Simulation summary

Crystal	Symmetry	System	Functional	Remark	V/N [Å³/atom]	measured
Pb3ZrTi2O9	P4mm, #99	-	SevenNet-l3i5 (machine-learned potential)	-	14.5	-
BaCl2	P-62m	-1.5% uniaxial strain along [11-20]	SevenNet-l3i5+D3(BJ) (machine-learned potential)	-	29.1	unstrained BaCl2 (Fm-3m): volume = 32.95 Å³/atom (diffraction)
Ge7Si	Amm2	-	PW91	-	23.6	-
silver oxide (Ag2O)	Fm-3m, #225	-	GGA-PBEsol	-	15.1	Ag2O (Pn-3m): volume = 17.98 Å³/atom (diffraction)
TaSiC2	P6_3mc, #186	-	GGA-PBE	-	12.4	-
eta2-AlCu	C2/m, #12	-	GGA-PBEsol	-	13.6	volume = 14.03 Å³/atom (diffraction)
Cr2HfCN2	I4/mmm, #139	-	GGA-PBEsol	not the ground state	9.9	-
MgSnSeTe	P-6m2, #187	0.5 GPa	rev-vdW-DF2	-	35.2	-
Ti3VSi4	Pmmm, #47	ε_biax = +1.5% in the (010) plane	MACE-MPA-0 (machine-learned potential)	-	14.0	-
Ta2Nb2CN3	Cm, #8	-	PET-MAD-S 1.6 (machine-learned potential)	-	11.0	-
fluorite titanium dioxide	Fm-3m, #225	-	GGA-PBEsol	-	9.1	TiO2 (P42/mnm): volume = 10.39 Å³/atom (diffraction)
AgCu2Al	R3m, #160	-	EAM (force field)	-	14.6	-
2H-WSe2	P63/mmc	-1.6% uniaxial strain along [1-100]	PBE+D3(BJ)	-	19.6	unstrained WSe2 (P63/mmc): volume = 20.15 Å³/atom (diffraction)
HfZrTi2O8	Pmm2	-	MACE-MPA-0+D3(BJ) (machine-learned potential)	-	10.6	-
Cd3MnAs2I2	P3m1	-1% uniaxial strain along [1-100]	GGA-PBEsol	-	31.8	-
Sc3AlN4	I4/mmm	-	GGA-PBEsol	-	10.6	-
V3MnO4F4	Ama2, #40	-	PBE+U	-	11.6	-
AlB3N4	Pmm2, #25	6 GPa	rev-vdW-DF2	-	8.7	-
ordered Ga0.625Al0.375As	P3m1, #156	ordered P3m1 structure with 12% unlike-atom pairs	GFN1-xTB (tight binding)	-	23.1	-
Zn2NiO3	P-3m1	-	PET-OMat-S (machine-learned potential)	-	9.9	-
Cu2AuAl	Fm-3m, #225	2.5 GPa	EAM (force field)	-	13.9	-
CaYPS	P4/mmm, #123	ε_biax = -2.4% in the (100) plane	MACE-MPA-0 (machine-learned potential)	-	22.3	-
CaZn2	P6/mmm	-1% biaxial strain in the (0001) plane	GGA-PBE	-	21.9	-
K2AgTaS4	Fddd	-	r²SCAN	-	28.1	volume = 27.69 Å³/atom (diffraction)
CsYCd8	C2/m, #12	-	PET-OMat-S (machine-learned potential)	-	34.0	-
Li4SrSe2Br2	P4/mmm, #123	-	GGA-PBE	-	26.1	-
BaCaVO4	I4mm, #107	ε_biax = -1.5% in the (100) plane	GGA-PBEsol	-	12.9	-
silicon (Si)	I-43m, #217	+3.6% strain applied along the [001] axis	GFN1-xTB (tight binding)	-	24.5	unstrained Si (Fd-3m): volume = 20.02 Å³/atom (298 K, diffraction)
NbWO5	I4mm, #107	1.5 GPa	PET-OMat-S (machine-learned potential)	-	19.0	-
NaCl-type thallium iodide	-	-	AM05	-	42.1	TlI (Pm-3m): volume = 36.99 Å³/atom (diffraction)
TiCoTe4	P2/m, #10	-	GGA-PBE	-	27.0	-
LiPb	Amm2, #38	-	GGA-PBEsol	-	22.9	LiPb (R-3m): volume = 22.21 Å³/atom (diffraction)